Computed values

Calculations on the neutral N vacancy (site 10 of 16) in ordered Si1.25Ge1.75N4 (space group No. 1) (28 atoms per supercell, pure elements as reference) with GGA-PBEsol yield a formation enthalpy of 3.7 eV.
With EAM (force field), we obtain for a (11-20)-oriented Cu4Ag3 surface (space group No. 166) (5.5-Å-thick slab) a surface formation energy of 1.1 J m⁻².
Calculations on a (11-20)-oriented In2SrP2 surface (space group No. 166) (8.2-Å-thick slab) with SOGGA yield an EA of 3.0 eV.
With HSE, we obtain for Mg-site Li in Ag3AuMg (space group No. 15) (on 1 of 6 sublattice sites) an electronic DOS in a window of about ±0.4 eV centered on the Fermi energy of 0.229 states/eV per atom.
With BEEF-vdW, we obtain for V2Ca3O7 (space group No. 139) an electronic DOS in a window of about ±0.4 eV centered on the Fermi energy of 0.311 states/eV per atom.
Calculations on neutral H at an interstitial site in monoclinic iron(III) niobate (space group No. 13) (supercell of 24 atoms) with GGA-PBEsol yield a net magnetic moment of the simulation cell (spin only) of 17 Bohr magnetons and a maximum atom-resolved spin moment of 3.893 Bohr magnetons.
Calculations on Sn2VHfO8 (space group No. 71) with HSE yield a volume of 12 Å³/atom.
Calculations on ordered W0.5Mo0.5Se0.5Te1.5 (space group No. 31) with HSE (remark: doubtful: it includes the strain energy of another functional's geometry) yield a formation energy per atom of -0.3 eV per atom.
With HSE, we obtain for In-site vanadium in D022 InPd3 (on 1 of 8 sublattice sites) an electronic DOS in a window of about ±0.4 eV centered on the Fermi energy of 0.333 states/eV per atom, a spin polarization near the Fermi level of 6.27 % and a maximum atom-resolved spin moment of 2.344 Bohr magnetons.
With HSE12, we obtain for the neutral Cu vacancy (14-fold site) in Al6Cu2Ni3Co (space group No. 38) (supercell of 24 atoms) an electronic DOS in a window of about ±0.4 eV centered on the Fermi energy of 0.247 states/eV per atom.
With HISS, we obtain for the (100) surface of GaS (space group Pnnm) (10.4 Å film) a calculated minimum direct energy gap of 2.905 eV. As measured, bulk GaS (P63/mmc) has a smallest direct gap of 2.92 eV (modulated reflectance at room temperature).
With HISS, we obtain for NiMg4O5 (space group No. 12) a calculated Eg of 6.4 eV.
Calculations on the neutral Cd vacancy (site 3 of 3) in Cd3Pb4S5Te2 (space group No. 1) (supercell of 28 atoms) with GGA-PBEsol yield a mean outward displacement of first-shell atoms from the defect site of 0.206 Å and a max. displacement of host atoms of 0.281 Å.
With rSCAN, we obtain for the neutral Se vacancy (site 4 of 6) in ZnCd5Se6 (space group No. 1) (24 atoms per supercell, pure elements as reference) (remark: doubtful: it includes the strain energy of another functional's geometry) a formation enthalpy of 3.1 eV.
Calculations on the neutral Pd vacancy in PdF5 (space group No. 15) (36-site supercell, μ_Pd at the Pd-rich limit) with PET-OMAD-S (machine-learned potential) (remark: doubtful: it includes the strain energy of another functional's geometry) yield a formation enthalpy of 6.0 eV.
With HSE, we obtain for the (10-11) surface of geikielite (MgTiO3) (space group R-3) (16.7 Å film) a calculated Eg of 5.2 eV. Measurements on bulk MgTiO3 (R-3) find a band gap of 3.7 eV (298 K).
With r2SCAN+D3(BJ)-ATM, we obtain for S-site P (next to 1 Ag, 1 Ge and 2 Rh) in RhAgGeS4 (space group No. 74) (on 1 of 16 sublattice sites) a calculated largest eigenvalue gap in the neighborhood of the Fermi level of 0.677 eV and a calculated gap between the highest occupied and lowest unoccupied levels of 0.000 eV.
Calculations on L11 AgPd (space group No. 166) with WC yield an electronic DOS in a window of about ±0.4 eV centered on the Fermi energy of 0.507 states/eV per atom.
Calculations on a (010)-oriented RhSbO4 surface (space group No. 14) (6.9-Å-thick slab) with r²SCAN (remark: doubtful: this method may have relaxed the cell to another structure than the given one) yield a calculated minimum direct energy gap of 0.721 eV.
Calculations on a (110)-oriented Ru3B surface (space group No. 63) (5.3-Å-thick slab) with r²SCAN yield a mean nearest-neighbor separation of 2.078 Å, a z_max − z_min of the slab's atomic positions of 4.271 Å and a minimum interatomic distance of 2.002 Å.
With TASK, we obtain for PtHoSi (space group No. 62) a magnetic moment of 1.3 μ_B/atom.
With HSE, we obtain for Ru2CsAsP (space group No. 63) a calculated Eg of 0.0 eV.
With PET-MAD-S 1.6 (machine-learned potential), we obtain for Al5GaP3Sb3 (space group No. 25) a formation energy per atom of -0.4 eV per atom.
Calculations on a neutral Ti vacancy (next to 10 Pd and 2 Ti) in Ti3Pd5 (space group Ibam) (32-atom cell, Pd-rich) with GGA-PBEsol (remark: doubtful: it relaxed to a cell whose proportions differ from the given one's by over 8%) yield a formation enthalpy of 1.0 eV.
With GGA-PBEsol, we obtain for a (11-20)-oriented HfTeH2 surface (space group No. 160) (7.1-Å-thick slab) a calculated minimum direct energy gap of 1.046 eV.
Calculations on NbTiSb (space group No. 107) with PET-MAD-S 1.6 (machine-learned potential) yield an elastic stiffness c44 of 62.90 GPa, a Poisson's ratio (Hill) of 0.273, a longitudinal wave speed cL in a polycrystal of 5.470 km s⁻¹, a S-wave velocity of the polycrystalline material of 3.056 km s⁻¹ and a Debye temperature from elastic constants of 383.0 K.
Calculations on Ga3Y2LaIn3 (space group No. 38) with HSE yield a calculated Eg of 0.0 eV.
With LDA, we obtain for CaSr4B3PN5 (space group No. 123) (close dopant pair) an electronic DOS in a window of about ±0.4 eV centered on the Fermi energy of 0.279 states/eV per atom.
Calculations on the neutral Bi vacancy in BiScO3 (space group No. 148) (supercell of 30 atoms) with GGA-PBEsol (remark: doubtful) yield a net magnetic moment of the simulation cell (spin only) of 0.062 Bohr magnetons and a maximum atom-resolved spin moment of 0.006 Bohr magnetons.
With r²SCAN, we obtain for SnTiMg2Cu4S2Te6 (space group No. 8) a formation energy per atom of -0.5 eV per atom.
Calculations on the neutral O vacancy in ReK3C4N4O2 (space group No. 2) (28 atoms per supercell, pure elements as reference) with r2SCAN+rVV10 yield a formation enthalpy of 3.9 eV.
With HSE12s, we obtain for a neutral Mg-on-Co antisite defect in CoZrMg (space group No. 63) (supercell of 36 atoms) an electronic DOS in a window of about ±0.4 eV centered on the Fermi energy of 0.457 states/eV per atom.